DFT results

HSE03 gives Cd3MgS3Se (P3m1) (under 3 GPa) a wavenumber of the lowest-lying optical phonon at the Brillouin zone centre (negative if imaginary) of 30.90 cm^-1.
GW (G0W0 from HSE06) gives In2GaAlS4 (I-4) a theoretical E_g^dir of 2.897 eV.
SevenNet-l3i5 (machine-learned potential) gives Al3CoTa2 (R-3m) (+1% [11-20] uniaxial strain) a wavenumber of the lowest-lying optical phonon at the Brillouin zone centre (negative if imaginary) of 66.77 cm^-1.
PBE0 gives InGa4N5 (Immm) a bulk modulus K of 233 GPa.
PBEsol predicts that KCsSe (F-43m) (remark: without LO-TO splitting) has a highest phonon wavenumber at q = 0 (without LO–TO splitting) of 101 cm^-1.
HISS gives In4AsPBi2 (I-4) a theoretical band gap of 0.00 eV.
PBEsol gives Co3Y2Ge (R-3m) a formation energy of -0.40 eV per atom.
r2SCAN gives AlNaFr2F6 (Fm-3m) a CBM effective mass of 0.41 mₑ.
HSE06 gives AlNbMn (P63/mmc) (keeping the TiNbAl lattice) a theoretical band gap of 0.00 eV.
MACE-MPA-0 (machine-learned potential) predicts that FeNb5 (P4/mmm) has a mean atomic volume of 17.0 Å³/atom.
HSE06 predicts that Bi3Zn4Ba2P (C222) ((001) in-plane biaxial strain of +3%) has a mean biaxial stress (tension positive) of 1.960 GPa.
SevenNet-0 (machine-learned potential) predicts that Al3Ga2As5 (Cm) (-2.4% [100] uniaxial strain, lateral dimensions fixed) (remark: without LO-TO splitting) has a highest phonon wavenumber at q = 0 (without LO–TO splitting) of 327 cm^-1.
HSE06 predicts that Sn2GaLa2Ge (P-6m2) (remark: doubtful: it includes the strain energy of another functional's geometry) has a formation energy of -0.67 eV per atom.
MACE-MPA-0 (machine-learned potential) gives RuCs2Br2Cl4 (I4/mmm) a bulk modulus K of 8 GPa.
rVV10 gives ZrSHCl (R3m) (+2.4% [1-100] uniaxial strain, lateral dimensions fixed) a wavenumber of the lowest-lying optical phonon at the Brillouin zone centre (negative if imaginary) of 167.2 cm^-1.
optB88-vdW predicts that Al4PtSi (P4/mmm) has a mean atomic volume of 17.8 Å³/atom.
HSE06 predicts that V2WTaC4 (P2/m) has a mean atomic volume of 9.7 Å³/atom.
rVV10 predicts that GaSb3Se4Te2 (R3m) ((0001) in-plane biaxial strain of -0.8%) (remark: without LO-TO splitting) has a highest phonon wavenumber at q = 0 (without LO–TO splitting) of 188 cm^-1.
OFR2 predicts that IrZr2 (I4/mcm) has a density of states within about 0.2 eV of the Fermi energy of 1.125 states/eV per atom.
MACE-MPA-0 (machine-learned potential) predicts that Al2AsSb (R3m) has a single-crystal elastic constant C44 of 24.63 GPa, a ν_H of 0.301, an empirically estimated Vickers hardness of 4.190 GPa, a polycrystalline longitudinal sound velocity of 4.970 km/s, a speed of sound (shear waves, polycrystal) of 2.651 km/s and a Debye temperature from elastic constants of 296.3 K.
HSE06 gives AlGa2PSb2 (P3m1) ((10-10) in-plane biaxial strain of -1%) a mean atomic volume of 25.8 Å³/atom.
HSE06 gives FrRb2Br3 (P-3m1) a theoretical band gap of 5.21 eV.
PBEsol gives PtGeSi (P4/nmm) a wavenumber of the lowest-lying optical phonon at the Brillouin zone centre (negative if imaginary) of 84.15 cm^-1, a phonon-limited basal-plane resistivity at 300 K of 21.01 uOhm cm, a phonon-limited resistivity along the c axis at 300 K of 19.65 uOhm cm, an e-ph coupling constant of 0.586 and an electron mean free path λ (300 K) of 6.950 nm.
r2SCAN+D3(BJ) gives AuRbO2 (Cmcm) a mean atomic volume of 20.8 Å³/atom. Experiment gives it a volume of 20.89 Å³/atom (diffraction).
RPA@r2SCAN gives AuAs (Imma) (remark: doubtful: it includes the strain energy of another functional's geometry) a formation energy of 0.11 eV per atom.
r2SCAN predicts that HgNa2SiS4 (I-42m) (-1.5% [110] uniaxial strain) has a mean atomic volume of 24.2 Å³/atom.
r2SCAN predicts that PdMnHf2 (Fm-3m) has a bulk modulus K of 170 GPa.
HSE06 gives Bi4Au3CuAg4 (I-42m) a density of states within about 0.4 eV of the Fermi energy of 0.271 states/eV per atom.
PBEsol predicts that KLaPbSeTe2 (Cmcm) (keeping the PbLaAgSeTe2 lattice) (remark: without LO-TO splitting) has a highest phonon wavenumber at q = 0 (without LO–TO splitting) of 217 cm^-1.
HSE06 gives Al3GaN3Sb (P3m1) a theoretical band gap of 0.00 eV.
SevenNet-0 (machine-learned potential) gives Y2La3Mg (P4/mmm) a mean atomic volume of 33.7 Å³/atom.
TASK predicts that B5N3P2 (Imm2) has a hole effective mass (harmonic mean over directions) of 0.322 mₑ.